Q: What does r2SCAN+U give for olivine MgFeSiO$_4$?
A: The bulk modulus K is 137 GPa.

Task: estimate the r2SCAN+rVV10 result for the (111) surface of VZnGa2 in P4/mmm.
Answer: γ$_{surf}$ 0.89 J/m2

Task: estimate the r2SCAN+rVV10 result for orthorhombic GeS in Pnma, #62.
Answer: volume per atom 21.1 Å³/atom
As measured, it has a volume of 20.48 Å³/atom (diffraction).

Q: What does an optimally tuned hybrid (PBE-based, with a spin-orbit correction) give for PbSn(BO$_3$)$_2$ in R-3, #148?
A: The theoretical energy difference ΔE$_g$ between the smallest direct and fundamental band gaps using the optimally tuned (OT) hybrid is 0.63 eV.

Q: What does r²SCAN give for the (211) facet of Nb$_3$As in Pm-3n, #223?
A: The WF is 3.66 eV.

Task: estimate the r²SCAN result for LaCuIn in P-62m, #189.
Answer: density 7.47 g/cm3, formation energy with respect to competing phases 2 meV per atom, E$_{coh}$ per atom 3.87 eV/atom and density of states at the Fermi energy 0.55 per eV per atom

Q: What does r2SCAN+rVV10 give for Ce5Sn3 in I4/mcm?
A: The ΔE$_f$ is -0.73 eV/atom.

Task: estimate the r²SCAN result for carbon in an interstitial position in Ba$_4$HfO$_6$ in R-3c, #167 (remark: with one O atom pushed out of its site).
Answer: single-atom carbon binding energy in the host -3.71 eV and relaxation volume of one C interstitial 15.5 Å^3

Q: What does HSE06 give for ZnIn$_2$SnO$_6$ in R3, #146?
A: The theoretical E$_g$^dir is 3.00 eV and the theoretical electronic band gap E$_g$ with SOC included is 2.97 eV.

Task: estimate the r2SCAN+rVV10 result for fluorine in an interstitial position in Cd$_4$TeSe$_3$ in P-43m, #215 (remark: may include the filling of a band).
Answer: single-atom fluorine binding energy in the host 2.41 eV

Task: estimate the DD-r2SCANH with spin-orbit coupling result for sulvanite-type Cu$_3$TaSe$_4$.
Answer: theoretical bandgap energy 2.60 eV
Experimentally, it has a band gap of 2.43 eV (powder, optical absorption).

Task: estimate the HSE06 result for AgCuZnGeTe4 in I-4.
Answer: theoretical bandgap energy 0.36 eV

Task: estimate the r²SCAN result for NiTi$_6$N$_4$ in I4/mmm, #139.
Answer: highest magnetic moment on any atom 0.67 μ_B, magnetisation μ$_{0M}$ 0.00 T, absolute DOS spin polarization at E$_F$ 0.00 % and E(lowest non-FM order) − E(FM) -40 meV per magnetic atom

Task: estimate the r2SCAN+D4 result for Bi$_3$Se$_4$ in R-3m, #166.
Answer: volume per atom 29.4 Å³/atom
In the lab, it shows a volume of 29.67 Å³/atom (diffraction).

Q: What does r2SCAN+rVV10 give for the (013) facet of Sc$_2$TeSe$_2$ in Fddd, #70 (remark: about 0.3 eV more on a face of like energy)?
A: The ionization energy (IE) calculated with a semilocal XC functional is 4.87 eV and the CBM depth below vacuum (semi-local functional) is 4.73 eV.

Q: What does r²SCAN give for the (110) facet of chalcopyrite BeSnAs$_2$ in I-42d, #122?
A: The non-dissociative H$_2$S adsorption energy E$_{ads}$ with the chosen functional is -0.82 eV.

Task: estimate the r²SCAN result for the (10-12) facet of Zr$_2$Te in P6$_3$/mmc, #194.
Answer: WF 3.78 eV

Task: estimate the r²SCAN result for the (021) facet of Fe$_6$Ga$_5$ in C2/m, #12.
Answer: WF 4.46 eV

Task: estimate the r²SCAN result for the (310) facet of Ca$_3$MgO$_4$ in Pm-3m, #221.
Answer: γ$_{surf}$ 1.03 J/m2

Task: estimate the r²SCAN result for a neutral Cu vacancy in CaCu4Ag in Cmmm.
Answer: M$_{tot}$(with vacancy) − M$_{tot}$(pristine) 0.00 μ_B

Task: estimate the r²SCAN result for CuRuO$_4$ in I4$_1$md, #109.
Answer: ΔE$_f$ -0.86 eV/atom

Task: estimate the r2SCAN+rVV10 result for the (001) facet of TiSeI in P2$_1$/m, #11.
Answer: γ$_{surf}$ 0.14 J/m2

Task: estimate the r2SCAN, against HSE06's band edges result for a tin-on-hafnium substitution in Sr$_2$HfO$_4$ in P4$_2$/ncm, #138.
Answer: E$_C$ − E$_D$ 4.74 eV, E$_A$ − E$_V$ 5.10 eV, deepest defect level measured from the nearest band edge 0.68 eV, defect-related photoluminescence (PL) peak energy 3.42 eV and defect capture barrier E$_b$ (classical) 2.23 eV

Task: estimate the r2SCAN+rVV10 result for the (010) surface of Pb6O(BO3)3Br in Pbcm (remark: perhaps lowered by a distortion).
Answer: γ$_{surf}$ 0.55 J/m2